DFT results

| Formula | Symmetry | System | Method | Result | observed |
|---|---|---|---|---|---|
| nickel thorium tin fluoride NiTh2SnF4 | R3m | (11-20) facet, ISPIN = 1 | r2SCAN | surface energy 1.08 J/m2 | - |
| La2FeSn4 | Amm2 | - | r2SCAN | formation energy -0.57 eV/atom | - |
| ilmenite TiCoO3 | - | - | r2SCAN+U | largest atomic moment 2.59 μB; magnetisation 0.00 T; lead of parallel spins over the best other order -3 meV per magnetic atom | ordered moment 3.08 μB (ilmenite, for Co, 1.5 K, neutron powder diffraction) |
| manganese oxide Mn2O3 | C2/c | - | r2SCAN+U | theoretical least direct gap 1.55 eV | Mn2O3 (ζ, perovskite, P-1): band gap 0.45 eV (direct) |